DFT results

Compound & Space group & Functional & Remark & Result & lab value \\
\hline
MnCuTl2Cl6 & Pbam & r2SCAN+rVV10 & - & maximum on-site magnetic moment 4.22 μB; magnetization 0.20 T; unsigned degree of spin polarisation at EF 100 %; energy advantage of parallel spin alignment over the best alternative arrangement 30 meV per magnetic atom & - \\
MnO & Cmmm & r2SCAN+U & - & maximum on-site magnetic moment 4.24 μB; magnetization 0.00 T; energy advantage of parallel spin alignment over the best alternative arrangement -94 meV per magnetic atom & MnO (Fm-3m): ordered moment = 4.79 μB (for Mn) \\
Co5La6TeO18 & P21/c & r2SCAN+U & the magnetic order is undecided & maximum on-site magnetic moment 2.55 μB; magnetization 0.29 T & - \\
FeCl3 & P63/mcm & r2SCAN+U+rVV10 & - & maximum on-site magnetic moment 4.04 μB; magnetization 0.00 T; energy advantage of parallel spin alignment over the best alternative arrangement -8 meV per magnetic atom & FeCl3 (R-3): ordered moment = 4.3 μB (for Fe, 4.2 K, neutron diffraction) \\
MnTiBr5 & Cm & r2SCAN+U+rVV10 & the magnetic order is undecided & maximum on-site magnetic moment 4.48 μB; magnetization 0.36 T; energy advantage of parallel spin alignment over the best alternative arrangement 0.4 meV per magnetic atom & - \\
VFeSrO5 & C2/c & r2SCAN+U & - & maximum on-site magnetic moment 3.80 μB; magnetization 0.00 T; energy advantage of parallel spin alignment over the best alternative arrangement -165 meV per magnetic atom & - \\
MoYO4 & I41/a & r2SCANh & - & maximum on-site magnetic moment 0.45 μB; magnetization 0.00 T; energy advantage of parallel spin alignment over the best alternative arrangement -4 meV per magnetic atom & - \\
Ni3LaO4 & Pm-3n & PBE & - & maximum on-site magnetic moment 0.87 μB; magnetization 0.07 T; unsigned degree of spin polarisation at EF 15 %; energy advantage of parallel spin alignment over the best alternative arrangement 9 meV per magnetic atom & - \\
Ga4Fe8Th & I4/mmm & r²SCAN & - & maximum on-site magnetic moment 2.76 μB; magnetization 1.23 T; unsigned degree of spin polarisation at EF 6 %; energy advantage of parallel spin alignment over the best alternative arrangement 190 meV per magnetic atom & - \\
elpasolite YbNaCs2Cl6 & - & r²SCAN & - & maximum on-site magnetic moment 0.89 μB; magnetization 0.00 T; energy advantage of parallel spin alignment over the best alternative arrangement -1 meV per magnetic atom & - \\
Cs3CoBr5 & I4/mcm & PBE & - & maximum on-site magnetic moment 2.36 μB; magnetization 0.00 T; energy advantage of parallel spin alignment over the best alternative arrangement 0.0 meV per magnetic atom & - \\
Tc2MnZnO6 & R3 & r2SCAN+U & - & maximum on-site magnetic moment 4.08 μB; magnetization 0.54 T; energy advantage of parallel spin alignment over the best alternative arrangement -166 meV per magnetic atom & - \\
SnNiGd & Pnma & r²SCAN & - & maximum on-site magnetic moment 7.10 μB; magnetization 0.00 T; unsigned degree of spin polarisation at EF 0.0 %; energy advantage of parallel spin alignment over the best alternative arrangement -4 meV per magnetic atom & - \\
Cs2FeCl4 & Imma & r2SCAN+U+rVV10 & - & maximum on-site magnetic moment 3.57 μB; magnetization 0.00 T; energy advantage of parallel spin alignment over the best alternative arrangement -2 meV per magnetic atom & - \\
CoHfB4 & Cmmm & r²SCAN & - & maximum on-site magnetic moment 0.38 μB; magnetization 0.00 T; unsigned degree of spin polarisation at EF 0.0 %; energy advantage of parallel spin alignment over the best alternative arrangement -1 meV per magnetic atom & - \\
U2CsSe6 & Immm & r²SCAN & the magnetic order is undecided & maximum on-site magnetic moment 2.02 μB; magnetization 0.18 T; unsigned degree of spin polarisation at EF 35 %; energy advantage of parallel spin alignment over the best alternative arrangement 0.0 meV per magnetic atom & - \\
BiCo13La6 & I4/mcm & r²SCAN & - & maximum on-site magnetic moment 1.89 μB; magnetization 0.62 T; unsigned degree of spin polarisation at EF 38 %; energy advantage of parallel spin alignment over the best alternative arrangement 12 meV per magnetic atom & - \\
CuPb4O5 & P21/m & r²SCAN & - & maximum on-site magnetic moment 0.53 μB; magnetization 0.00 T; energy advantage of parallel spin alignment over the best alternative arrangement -114.7 meV per magnetic atom & - \\
Mn2Rb3F9 & C2 & r2SCAN+U+rVV10 & the magnetic order is undecided & maximum on-site magnetic moment 3.22 μB; magnetization 0.42 T; energy advantage of parallel spin alignment over the best alternative arrangement 0.1 meV per magnetic atom & - \\
Cr2KF6 & I-4m2 & r2SCAN+U & - & maximum on-site magnetic moment 3.04 μB; magnetization 0.00 T; energy advantage of parallel spin alignment over the best alternative arrangement -14.3 meV per magnetic atom & - \\
tetragonal Heusler MnRh2Sb & - & PBE & - & maximum on-site magnetic moment 3.70 μB; magnetization 0.80 T; unsigned degree of spin polarisation at EF 0.0 %; energy advantage of parallel spin alignment over the best alternative arrangement 13 meV per magnetic atom & - \\
Sn7Ni2Ce3 & Cmmm & r²SCAN & the magnetic order is undecided & maximum on-site magnetic moment 1.05 μB; magnetization 0.03 T; unsigned degree of spin polarisation at EF 14 % & - \\
Co2ZnS4 & Pmn21 & r2SCAN+rVV10 & - & maximum on-site magnetic moment 2.10 μB; magnetization 0.00 T; unsigned degree of spin polarisation at EF 0.0 %; energy advantage of parallel spin alignment over the best alternative arrangement -182.6 meV per magnetic atom & - \\
Co4Fe3La2 & R-3m & PBE & - & maximum on-site magnetic moment 2.32 μB; magnetization 0.96 T; unsigned degree of spin polarisation at EF 70 %; energy advantage of parallel spin alignment over the best alternative arrangement 24 meV per magnetic atom & - \\
CrCsF4 & P-62m & r2SCAN+U & - & maximum on-site magnetic moment 2.35 μB; magnetization 0.00 T; energy advantage of parallel spin alignment over the best alternative arrangement -17 meV per magnetic atom & - \\
MoCrCl6 & P-62m & r2SCAN+U & - & maximum on-site magnetic moment 2.70 μB; magnetization 0.00 T; energy advantage of parallel spin alignment over the best alternative arrangement -265 meV per magnetic atom & - \\
PtMn2 & I4/mmm & r²SCAN & - & maximum on-site magnetic moment 3.95 μB; magnetization 0.00 T; unsigned degree of spin polarisation at EF 0.0 %; energy advantage of parallel spin alignment over the best alternative arrangement -306.3 meV per magnetic atom & - \\
Ga4Zn2Fe6Ti & Immm & r²SCAN & - & maximum on-site magnetic moment 2.55 μB; magnetization 0.00 T; unsigned degree of spin polarisation at EF 0.0 %; energy advantage of parallel spin alignment over the best alternative arrangement -8 meV per magnetic atom & - \\
Mn2YLiS4 & P2/m & r²SCAN & - & maximum on-site magnetic moment 4.39 μB; magnetization 0.00 T; energy advantage of parallel spin alignment over the best alternative arrangement -15.9 meV per magnetic atom & - \\
FeMn8Ge & P4/n & r²SCAN & - & maximum on-site magnetic moment 3.66 μB; magnetization 0.00 T; unsigned degree of spin polarisation at EF 0.0 %; energy advantage of parallel spin alignment over the best alternative arrangement -177 meV per magnetic atom & - \\
Rb2CuHgBr6 & C2/c & r2SCAN+rVV10 & - & maximum on-site magnetic moment 0.49 μB; magnetization 0.00 T; energy advantage of parallel spin alignment over the best alternative arrangement -3 meV per magnetic atom & - \\
Ni3LiO6 & C2/m & r2SCAN+U & the magnetic order is undecided & maximum on-site magnetic moment 0.93 μB; magnetization 0.12 T; energy advantage of parallel spin alignment over the best alternative arrangement 0.0 meV per magnetic atom & - \\